{"compound": "SnGeF4", "space_group": "C2", "method": "optB86b-vdW", "volume [Å³/atom]": 16.6}
{"compound": "RhNi₂H₃", "space_group": "I4/mmm", "method": "r²SCAN", "volume [Å³/atom]": 6.9}
{"compound": "LiCl₃·2H₂O", "space_group": "P2/m", "method": "r2SCAN+rVV10", "volume [Å³/atom]": 14.6}
{"compound": "Hg₃SiS₂F₆", "space_group": "P3̄m1", "method": "vdW-DF-cx", "volume [Å³/atom]": 17.9}
{"compound": "Sr2TiNbO5S", "space_group": "P4mm", "method": "r²SCAN", "volume [Å³/atom]": 14.4}
{"compound": "ZrNiSr₂O₆", "space_group": "R3̄", "method": "r²SCAN", "volume [Å³/atom]": 12.1}
{"compound": "AgSbP2S6", "space_group": "P21", "method": "r2SCAN+rVV10", "volume [Å³/atom]": 21.9}
{"compound": "cubic double perovskite BiNaRb₂F₆", "method": "r²SCAN", "volume [Å³/atom]": 18.1, "expt.": "volume = 18.24 Å³/atom (diffraction)"}
{"compound": "1T-niobium(IV) sulfide", "method": "r²SCAN", "volume [Å³/atom]": 20.4}
{"compound": "ScAg₂O₂", "space_group": "P3̄m1", "method": "r²SCAN", "volume [Å³/atom]": 14.7}
{"compound": "GaInCu₂S₄", "space_group": "I4̄2m", "method": "r²SCAN", "volume [Å³/atom]": 19.8}
{"compound": "Y3CuO6", "space_group": "C2/m", "method": "r2SCAN+rVV10", "volume [Å³/atom]": 13.6}
{"compound": "ScKSe₂", "space_group": "R3̄m", "method": "r2SCAN+rVV10", "volume [Å³/atom]": 25.7}
{"compound": "InNbTi", "space_group": "P6₃/mmc", "method": "r²SCAN", "volume [Å³/atom]": 18.4}
{"compound": "AlNaSe₂", "space_group": "Fdd2", "method": "r2SCAN+rVV10", "volume [Å³/atom]": 24.9, "expt.": "AlNaSe2 (C2/c): volume = 24.88 Å³/atom (diffraction)"}
{"compound": "HgPdBa₂", "space_group": "Amm2", "method": "r²SCAN", "volume [Å³/atom]": 34.9}